Computed values

GGA-PBE predicts that the (010) facet of scotlandite (lead(II) sulfite) (slab thickness = 8.0 Å) has a calculated smallest valence-to-conduction band gap at the same k-point of 2.601 eV.
GGA-PBEsol gives MoSiC₂ (P3m1, trigonal) a cell parameter a of 3.088 Å and a c of 16.66 Å.
GGA-PBE gives the (0001) facet of Hg₃Li (P6₃/mmc, hexagonal) (slab thickness = 9.6 Å) (remark: doubtful) a density of states N(E) averaged over approximately EF ± 0.2 eV of 0.515 states/eV per atom.
GGA-PBEsol predicts that the (100) facet of ordered CdSe₀.₅Te₀.₅ (P4/nmm, tetragonal) (slab thickness = 4.2 Å) has an IP of 4.7 eV.
GGA-PBE predicts that the (110) surface of Ru2FeSi (Fm-3m) (4.2 Å film) has a density of states N(E) averaged over approximately EF ± 0.2 eV of 1.299 states/eV per atom, a spin polarization near the Fermi level of 20.93 % and a largest local spin magnetic moment μ_spin of 2.985 μB.
GGA-PBEsol predicts that the (111) facet of α-iron (slab thickness = 4.0 Å) has a mean NN distance of 2.301 Å, a film thickness (nucleus to nucleus) of 3.061 Å and a minimum atomic pair distance r_min of 2.275 Å.
r2SCAN meta-GGA predicts that the (001) facet of stishovite (silicon dioxide) (slab thickness = 8.1 Å) has a calculated energy gap of 3.4 eV. Experiment gives bulk SiO2 (P42/mnm) an optical gap of 8.75 eV (single crystal, 290 K, optical absorption threshold).
GGA-PBEsol gives the (10-10) facet of GaAl₅N₆ (P31m, trigonal) (slab thickness = 9.4 Å) an E_surf of 2.4 J m-2.
GGA-PBE predicts that Zn substituting for Al (next to 3 Ag and 9 Al) in CoAg2Al5 (P-3m1) (1 in 20) has a cell parameter a of 2.887 Å, a c of 17.32 Å, a ⟨dNN⟩ (dopant site, 12-fold coordination) of 2.858 Å and a relative change in volume per atom of -0.300 %.
DFT-LDA gives BaSrZrSnO₆ (F-43m, cubic) (remark: doubtful: the cell and its end members may not have kept one structure) a mixing enthalpy with respect to Fm-3m Ba₂ZrSnO₆ and Fm-3m Sr₂ZrSnO₆ of 3.810 meV atom⁻¹.
r2SCAN meta-GGA predicts that Ba₄Sn₂TiRuO₁₂ (I4/mmm, tetragonal) has a largest local spin magnetic moment μ_spin of 1.466 μB.
HSEsol predicts that cobalt(II) chloride (P-3m1, trigonal) has a largest local spin magnetic moment μ_spin of 2.658 μB. Experimentally, CoCl2 (rhombohedral, R-3m) has an ordered moment of 3 μB (for Co, neutron diffraction).